Simulation summary

C52H46O4 in No. 2, external pressure of 1 GPa; r2SCAN+D3(BJ); lowest optical phonon frequency at Γ (imaginary shown as negative) 44.82 cm⁻¹
Ni5GaSe2 in I4/mmm, -1% biaxial strain in the (001) plane; rVV10; density of states within about 0.2 eV of the Fermi energy 0.552 states/eV per atom; strain energy per atom 1.425 meV per atom; direction-averaged in-plane stress σ_ip (positive for tension) -1.693 GPa
CaTaNO2 in No. 74; SevenNet-0 (machine-learned potential) (remark: without LO-TO splitting); highest phonon wavenumber at q = 0 (without LO–TO splitting) 935 cm⁻¹
InAl7P2As6 in No. 6; SCAN0; calculated smallest valence-to-conduction band gap at the same k-point 3.044 eV
Na2SiMoN4 in No. 82, +4.5% biaxial strain in (001), no Poisson relaxation; DFT-HSE06; average nearest-neighbor distance ⟨d_NN⟩ 1.992 angstrom; shortest Mo–neighbor distance in the first coordination shell 1.847 angstrom; longest Mo bond length in the first coordination shell 1.847 angstrom
Ag2HgGeS2Te2 in No. 39; PET-OMat-S (machine-learned potential); volume 28.4 Å³/atom
MnFe4Ni3 in No. 5; MEAM (force field); G_H 56.31 GPa; Hill Young's modulus E_H 152.0 GPa; VRH Poisson's ratio 0.349; polycrystalline P-wave velocity 5.481 km s⁻¹; shear sound speed (polycrystalline) 2.638 km s⁻¹; Debye temperature from elastic constants 389.4 K
Al8PAs3Sb4 in No. 5, +0.75% strain applied along the [010] axis; mBJ+SOC; calculated smallest valence-to-conduction band gap at the same k-point 1.794 eV
Sr2AgO2Br in No. 166; WC; volume 22.5 Å³/atom
Sc8ZrP6 in R-3, at 1.5 GPa; PET-OMAD-S (machine-learned potential); second-order elastic constant C44 55.80 GPa; VRH Poisson's ratio 0.269; polycrystalline P-wave velocity 6.203 km s⁻¹; shear sound speed (polycrystalline) 3.487 km s⁻¹; Debye temperature from elastic constants 428.3 K
Pb2STe in No. 8; DFT-PBEsol; E − E(C2/m ordering) -7.460 meV per atom
gamma-germanium(IV) nitride in No. 227; HSE06+BSE; reflectance R at λ = 589 nm 19.55 %; refractive index at a wavelength of 589 nm 2.585; vs expt.: refractive index 2.4 (Brillouin scattering combined with laser ultrasonics)
TiSnTaS6 in No. 146, (0001) plane strained biaxially by +1.6%; TASK; density of states within about 0.2 eV of the Fermi energy 0.200 states/eV per atom
Ag6GeSO8 in No. 141, (001) plane strained biaxially by -1%; MS-PBEl; volume 14.2 Å³/atom; vs expt.: unstrained Ag6GeSO8 (I41/amd): volume 14.42 Å³/atom (diffraction)
W2RuCo2Si4 in No. 156; DFT-r2SCAN; compression modulus 216 GPa
CaZnGe in No. 194; r2SCAN+D3(BJ) (remark: doubtful: it includes the strain energy of another functional's geometry); ΔE_f -0.63 eV/atom
MgMn2O8 in No. 164; HSE06+D3(BJ) (remark: doubtful); hole effective mass (harmonic mean over directions) 2.912 m_e
In2Ti2O7 in C2/m; DFT-PBEsol (remark: doubtful); hole effective mass (harmonic mean over directions) 1.349 m_e
Al4B2N2As3P in No. 1; B1WC; calculated electronic band gap 0.98 eV
CaPdSn6 in P4/mmm; PET-OMAD-S (machine-learned potential) (remark: without LO-TO splitting); highest phonon wavenumber at q = 0 (without LO–TO splitting) 148 cm⁻¹
Ag2HgGeS4 in No. 121; PET-OMAD-S+D3(BJ) (machine-learned potential); compression modulus 69 GPa
FeCoPd6 in P4/mmm, -2.25% biaxial strain in the (001) plane, other dimensions held; MS-B86bl; net magnetic moment μ 0.90 Bohr magnetons per atom
RbAlP in No. 12, -1.6% strain applied along the [010] axis; DD-r2SCANH; calculated electronic band gap 1.52 eV
W4MoGe3 in No. 140; DFT-PBEsol; calculated electronic band gap 0.00 eV
Hf3NbO8 in No. 65, -1% strain applied along the [001] axis; MACE-MPA-0 (machine-learned potential); volume 10.8 Å³/atom
Zr4Ir3RhPt4Zn4 in No. 215; DFT-PBEsol; ΔE_f -0.71 eV/atom
Sc8C4S2TeSe in No. 44; SG4; density of states within about 0.4 eV of the Fermi energy 0.177 states/eV per atom
C6H2Ga2Cl2O4 in P-1, +0.8% uniaxial strain along [100]; HSE06+D3; cell length a 4.795 angstrom; lattice parameter b 6.122 angstrom; c 7.653 angstrom; crystal density 2.716 g/cm^3; average nearest-neighbor distance ⟨d_NN⟩ 1.437 angstrom; shortest Cl–neighbor distance in the first coordination shell 2.123 angstrom
VWIn in P3m1; MACE-MPA-0 (machine-learned potential) (remark: without LO-TO splitting); highest phonon wavenumber at q = 0 (without LO–TO splitting) 225 cm⁻¹
BeCu2SiS4 in No. 39; r2SCAN+D3(BJ) (remark: doubtful); hole effective mass (harmonic mean over directions) 1.105 m_e
Fe5CoZn2 in Pbam; PBEsol+DMFT; largest local d moment surviving at long times in the paramagnet 2.008 μ_B; instantaneous d-shell moment (maximum over sites) 2.429 μ_B
CoZrO3 in R-3; DFT-PBEsol; volume 11.2 Å³/atom